Tl4Sn2SiO3(PO4)2 (space group P2_1)
functional: G₀W₀@r²SCAN (with r²SCAN's spin-orbit coupling added)
computed G0W0+SOC direct band gap: 4.12 eV
computed ΔEg (direct minus fundamental, SOC-corrected G0W0): 0.00 eV

SrMg2Bi2 (space group P-3m1)
functional: r²SCAN+rVV10
formation enthalpy: -0.75 eV atom⁻¹

HoCuGeCl6 (space group R3)
functional: DFT (r2SCAN)
maximum electromechanical coupling coefficient k_t²: 36.9 %
largest d33 over all crystal orientations: 62.9 pC/N
piezoelectric coefficient e33 along the direction of its maximum: 1.01 C/m2
largest transverse piezoelectric stress coefficient e31,f of a film clamped in plane: 0.39 C/m2
g33,max: 405.5 mV m/N
maximum piezoelectric energy-harvesting FOM (e31,f)²/(ε_0ε_r): 1.2 GPa

K3F7 (space group C2/m)
functional: r²SCAN+rVV10
net magnetization: 0.00 μ_B/atom

CdAsP (space group I212121)
functional: hybrid DFT (HSE06)
average volume per atom: 23.9 Å³/atom

ThFe3Co2 (space group P6/mmm)
functional: DFT (r2SCAN)
highest magnetic moment on any atom: 2.79 μB
saturation magnetization: 1.31 T
magnitude of the spin polarization at the Fermi level: 60 %
energy advantage of parallel spin alignment over the best alternative arrangement: 113 meV per magnetic atom

Pt3Ge (space group I4/mcm)
functional: DFT (r2SCAN)
average volume per atom: 15.3 Å³/atom

LiTb3SnTe3 (space group Pm-3m)
functional: DFT (r2SCAN)
formation enthalpy: -1.43 eV atom⁻¹

ThB2 (space group P6/mmm)
functional: DFT (r2SCAN)
electrical resistivity of a square nanowire 8 nm wide at 300 K (r2SCAN): 24.5 μΩ-cm

Rb2GaF7 (space group P4/mmm)
functional: hybrid DFT (HSE06)
computed smallest direct gap: 4.80 eV
crystallographic density Dx: 3.44 g/cc
energy relative to the most stable decomposition products: 89 meV/atom

potassium calcium iodide (KCaI3) (space group Cmcm)
functional: hybrid DFT (HSE06)
computed E_gap: 4.62 eV

SnO2 (space group C2/m), temperature: 300
functional: Boltzmann equation in r²SCAN
average lattice thermal conductivity at 300 K from the Boltzmann transport equation with r2SCAN: 28.01 W m⁻¹ K⁻¹
expt.: SnO2 (P42/mnm): thermal conductivity 0.302 W/(cm K) (ceramic, 310.5 K, 98 wt% SnO2, bulk density 6.56 g/cm3)

Cd2As3I (space group C2/c)
functional: r²SCAN+rVV10
maximum eigenvalue of the hole effective-mass tensor: 1.04 m₀
splitting between the top two valence bands at the VBM: 0.67 eV
minimum energy separation to the next conduction band for states near the CBM: 0.85 eV
smallest separation ΔE_min to the next band for near-edge hole states: 0.44 eV
larger of the average electron and hole effective masses: 0.66 m₀

Li2BiCuCl6 (space group R3)
functional: r²SCAN+rVV10
average volume per atom: 21.9 Å³/atom

CaZn2 (space group P6/mmm)
functional: DFT (r2SCAN)
formation enthalpy: -0.29 eV atom⁻¹
expt.: CaZn2 (Imma): formation enthalpy -22.5 kcal/mol (298 K)

Ti2PTe2 (space group R-3m)
functional: DFT (PBEsol)
ρ(300 K): 43.6 μΩ-cm
expt.: resistivity 114 μΩ cm (rhombohedral tetradymite type, single crystal, in the basal plane, 300 K, four-point ac resistivity)

BaPdTl (space group P2_13)
functional: a learned potential, which relaxed it where DFT didn't
MLIP-relaxed volume: 30.83 Å³/atom
formation energy after relaxation with a machine-learned potential only: -0.514 eV atom⁻¹
ΔE_hull from MLFF-only structural relaxation: 77 meV/atom

Th4SbTe3 (space group Im-3m)
functional: DFT (r2SCAN)
average volume per atom: 28.8 Å³/atom

HgAlS2 (space group Amm2)
functional: a fit to the RPA's screening (on r²SCAN's bands)
range-separation parameter: 1.20 Å⁻¹

copper germanium sulfide (Cu2GeS3) (space group Cmc2_1)
functional: hybrid DFT (HSE06)
computed E_gap: 1.66 eV
expt.: Cu2GeS3 (Cc): band gap 1.65 eV (powder, 295 K, quantum-efficiency edge)

CaGe2O5 (space group Pbam)
functional: hybrid DFT (HSE06)
computed E_gap: 4.88 eV

MgCd2TeO6 (space group P2_1/c)
functional: r²SCAN+rVV10
effective mass of electrons: 0.27 m₀

Zr2CN (space group R-3m)
functional: PBEsol, at 300 K with vibrations
PBEsol volume at 300 K including vibrational effects: 12.38 Å³/atom

MnInAsSe (space group R3m)
functional: r²SCAN, averaged at 300 K
average hole effective mass: 0.53 m₀

HgWO4 (space group I41/amd)
functional: a calculation of effective masses (r²SCAN on HSE06's structure, without spin-orbit coupling)
average hole effective mass: 1.91 m₀
electron DOS mass: 1.50 m₀
smallest principal value of the conduction-band effective mass tensor: 1.42 m₀
largest principal value of the conduction-band effective mass tensor: 1.80 m₀
interband spacing to the next-higher band at the electron band edge: 0.94 eV
m*_DOS,h: 1.85 m₀

OsAsP (space group Pmn2_1)
functional: r²SCAN+rVV10
low-frequency dielectric constant: 28.1

cubic Laves phase MgCu2
functional: DFT (r2SCAN)
ρph(300 K) along the best-conducting direction (r2SCAN): 4.67 μΩ-cm
ρ_max/ρ_min over crystal directions in r2SCAN: 1
Ziman resistivity ρe-ph at T = 77 K (r²SCAN): 0.71 μΩ-cm
phonon-limited (1/ρ)(dρ/dT) at T = 300 K from r2SCAN: 0.365 % per K
Drude relaxation time at 300 K (r2SCAN): 17.5 fs
Drude plasma frequency calculated with r2SCAN: 7.74 eV

NaSbP2Se6 (space group P21)
functional: DFT (r2SCAN)
formation enthalpy: -0.40 eV atom⁻¹

SrCaNb2O6 (space group Pmc2_1)
functional: DFT (r2SCAN)
net magnetization: 0.00 μ_B/atom

BaAuSb (space group P63/mmc)
functional: optB86b-vdW
average volume per atom: 30.6 Å³/atom
expt.: volume 30.26 Å³/atom (293 K, diffraction)

Mg2Hg (space group I4_1/amd)
functional: r²SCAN, from the optical spectrum
intraband plasma energy ħω_p: 7.18 eV

silver aluminum telluride (AgAlTe2) (space group P-4m2)
functional: r²SCAN with spin-orbit coupling
valence-band-edge spin splitting calculated with r²SCAN: 0.000 meV
valence-band-edge Rashba constant calculated with r²SCAN: 0.09 eV Å
conduction-band-edge spin splitting calculated with r²SCAN: 1 meV
Rashba parameter at the conduction band minimum (r2SCAN): 0.16 eV Å
fraction of the CBM spin texture along a single axis (r2SCAN): 50 %